DFT results

compound  space group  case  functional  remark  calculated minimum direct band gap [eV]  measured
monoclinic Sb4Se3Te3  Cm  2D form, 1-layer slab  DFT (LDA)  -  0.903  -
trigonal Hf4Se4Te3S  P3m1  2D form, 2 layers thick  DFT (r2SCAN)  doubtful: the gap is so narrow that the bands may be crossed or inverted  0.092  -
HfSSe  P3m1  sheet, 3 layers  hybrid DFT (HSE06)  -  2.349  -
trigonal SrBi2O6 (11-20)  P-31m  8.4 Å thick layer  DFT-PBEsol  -  0.826  -
monoclinic WMoS2Se2  Pm  -  PBE0@PBE  -  2.355  WMoS2Se2 (alloy, P63/mmc): optical gap 1.74 eV (nanostructure, UV-Vis absorbance)
monoclinic SnGeSe2  P21/m  -  HSE06@PBE  -  1.263  -
tetragonal MgPbO2  P4mm  2D form, 1-layer slab  HSE06@PBE  -  4.258  -
tetragonal TiS2 (110)  I-42d  9.5 Å thick layer  DFT-PBEsol  -  1.194  -
monoclinic B2NAs (010)  C2/m  5.2 Å thick layer  r²SCAN+rVV10  -  0.604  -
tetragonal LaCuOSe (100)  P4/nmm  4.0 Å thick layer  HSE03  -  1.901  bulk LaCuOSe (ZrCuSiAs type, P4/nmm): band gap 2.8 eV
trigonal Ga2AlAsSb2 (11-20)  P3m1  4.3 Å thick layer  DFT-PBE  -  1.492  -
In4NP3  R3m  (11-20) surface, 10.2 Å film  PBE0  -  1.793  -